ordered Ga₀.₅Al₀.₅N in P4/mmm, No. 123, +3% [100] uniaxial strain, lateral dimensions fixed | GLLB-SC | theoretical E_gap 2.22 eV
Ta2GaB in R3m, on the lattice of Ta2GaC | HSE | theoretical E_gap 0.00 eV
Nb-V-In compound Nb₅VIn₂ in I4/mmm, No. 139 | GGA-PBEsol | theoretical E_gap 0.00 eV
Na₃SbTe₃ in R3m, No. 160 | evGW0@PBEsol | theoretical E_gap 1.37 eV
ordered CdSe₀.₇₅Te₀.₂₅ in P3m1, No. 156 | HSE | theoretical E_gap 0.96 eV
ordered NiSn₀.₅Ge₁.₅ in Pn-3m, No. 224 | HSE | theoretical E_gap 0.00 eV
W3VC4 in P-6m2 | mBEEF | theoretical E_gap 0.00 eV
Al₄B₂As₃Sb₃ in P3m1, No. 156 | optB88-vdW | theoretical E_gap 0.00 eV
β-Ga₂O₃ | HSE | theoretical E_gap 4.20 eV; vs measured: band gap = 4.9 eV (monoclinic)
La-Rh-In compound LaRhIn₅ in P4/mmm, No. 123 | HSE | theoretical E_gap 0.00 eV; vs measured: band gap = 0 eV (a metal, no gap)
Ga4N2PAs in Pm | HSE | theoretical E_gap 0.00 eV
MgInAlO₄ (magnesium indium aluminum oxide) in R3m, No. 160, uniaxial [0001] strain of +1% | HSE | theoretical E_gap 4.27 eV